Calculations on BiCoSi2 in P-3, #147 with r²SCAN+rVV10 yield a ρ_calc of 7.21 g/cm^3, a formation energy ΔEcp relative to the most competing phases of 46 meV per atom, an E_coh of 4.56 eV per atom and a total DOS at the Fermi energy of 0.24 per eV per atom.

Calculations on Ca2Cu5N3 in Amm2, #38 with r2SCAN yield a ΔHf of -0.2 eV per atom.

With r2SCAN, we obtain for AlFe2Lu3Si2 in Cmcm, #63 an elastic shear modulus of 62.5 GPa and an elastic modulus (E) of 153 GPa.

With r²SCAN+rVV10, we obtain for Bi2SbTe5 in P-3m1, #164 a V/N of 34 A^3/atom.

Calculations on Li2CuFeO4 in I-4m2 with r²SCAN+U yield an elastic shear modulus of 93 GPa and an elastic modulus (E) of 230 GPa.

With r2SCAN, we obtain for Al5Be20Mn3Ni2 in C2, #5 (wavelength: 633, thickness: 10) a lowest plasma energy ħω_p over all polarisations of 1.22 eV, a second-highest principal plasma energy divided by the highest of 0.83, a reflectance at 633 nm of 50 %, a negative of the ratio of the real to the imaginary part of the permittivity at 633 nm of 0.00, a CIE 1976 lightness (L*) of 75 and an a* (redness/greenness) of 1.

With r2SCAN, we obtain for La2Sc3Ni5 in P63/mmc a ΔHf of -0.2 eV per atom.

Calculations on CrO3PtZn in R-3m, #166 with r²SCAN+U yield a ρ_calc of 8.71 g/cm^3, a formation energy ΔEcp relative to the most competing phases of 100 meV per atom and a total DOS at the Fermi energy of 0.06 per eV per atom.

With r²SCAN+rVV10, we obtain for Se8Zr5 in Cm, #8 a ρ_calc of 5.88 g/cm^3, a formation energy ΔEcp relative to the most competing phases of 78 meV per atom, an E_coh of 5.46 eV per atom and a total DOS at the Fermi energy of 0.45 per eV per atom.

With r2SCAN, we obtain for K2Po4Zn3 in Ibam, #72 (nonmagnetic calculation) a ΔHf of -0.6 eV per atom.

Calculations on Au3RhSb2 in R-3m, #166 with r²SCAN+rVV10 yield a ΔHf of -0.1 eV per atom.

With r2SCAN, we obtain for AcFeHSi in P4/nmm, #129 a ρ_calc of 7.10 g/cm^3, a formation energy ΔEcp relative to the most competing phases of 20 meV per atom, an E_coh of 4.33 eV per atom and a total DOS at the Fermi energy of 0.13 per eV per atom.

With r2SCAN, we obtain for MoNb3 in Fm-3m, #225 an elastic shear modulus of 28 GPa and an elastic modulus (E) of 81 GPa.

With diffusion Monte Carlo on cohesion (with LDA's fixed nodes, against r²SCAN), we obtain for CaScIO6 in P-31c a DMC correction to E_coh of -0.13 eV per atom.

Calculations on the (111) surface of TiCrMnC in P4/nmm with r2SCAN yield a γ_surf of 2.0 J m⁻².

With r2SCAN, we obtain for the (012) surface of MnFe in Pmmn a γ_surf of 2.3 J m⁻².

With r2SCAN, we obtain for Cr3NPt in P-4m2, #115 a V/N of 12 A^3/atom.

With r²SCAN+rVV10, we obtain for AsBa2 in I4/mmm, #139 (remark: the magnetic order is undecided) a largest atomic magnetic moment of 0.04 Bohr magnetons, a spontaneous magnetization of 0.01 T and an unsigned degree of spin polarisation at EF of 2 %.

With rev-vdW-DF2, we obtain for S6SbScSn2 in P1, #1 a calculated smallest direct band-gap energy Eg,dir of 0.86 eV and a calculated E_gap with SO coupling of 0.76 eV.

Calculations on Fe2O6W in P-31m, #162 with r2SCAN yield a ΔHf of -1.9 eV per atom.

With HSEsol, we obtain for CsNa3TiS4 in P-43m a calculated smallest direct band-gap energy Eg,dir of 4.02 eV, a calculated E_gap with SO coupling of 3.77 eV, a ρ_calc of 2.11 g/cm^3 and a formation energy ΔEcp relative to the most competing phases of 14 meV per atom.

With r2SCAN, we obtain for the (001) Hg2NbV5 surface in P-4m2, #115 a γ_surf of 1.9 J m⁻².

With r2SCAN, we obtain for CaMgRh2O5 in P2/m a ρ_calc of 6.10 g/cm^3, a formation energy ΔEcp relative to the most competing phases of 41 meV per atom and an E_coh of 5.12 eV per atom.

Calculations on BeGeIn2Sb4 in I-4, #82 with r2SCAN yield a ρ_calc of 5.54 g/cm^3, a formation energy ΔEcp relative to the most competing phases of 25 meV per atom and an E_coh of 2.94 eV per atom.

Calculations on Co2N3NbSr in Cmcm, #63 with r2SCAN (remark: the magnetic order is undecided) yield a largest atomic magnetic moment of 1.83 Bohr magnetons, a spontaneous magnetization of 0.43 T, an unsigned degree of spin polarisation at EF of 7 % and an energy of the lowest non-ferromagnetic order relative to the ferromagnetic state of 0.0 meV per magnetic atom.

Calculations on PO2F in P212121 with r²SCAN+rVV10 yield a ΔHf of -2.4 eV per atom.

Calculations on NdO6RbTa2 in P4/mmm, #123 with r2SCAN yield a V/N of 17 A^3/atom.

As measured, BiLaOSSe (P4/nmm) has a band gap of 0.5 eV (polycrystal, diffuse reflectance). Calculations on BiLaOSSe in P4/nmm, #129 with vdW-DF3-opt2 yield a calculated electronic band gap of 0.5 eV.

Calculations on N5Nb2SrTi in Pm, #6 with r2SCAN yield a ρ_calc of 5.37 g/cm^3, a formation energy ΔEcp relative to the most competing phases of 41 meV per atom, an E_coh of 6.13 eV per atom and a total DOS at the Fermi energy of 0.05 per eV per atom.

Calculations on Ge3MoP5 in P63/mmc, #194 with r2SCAN yield a V/N of 21 A^3/atom.

With r2SCAN, we obtain for Nb2O5 in C2, #5 a net magnetic moment μ of 0.0 μ_B/atom.

Calculations on CoO2Sr in Pmn21, #31 with r2SCAN yield a V/N of 14 A^3/atom.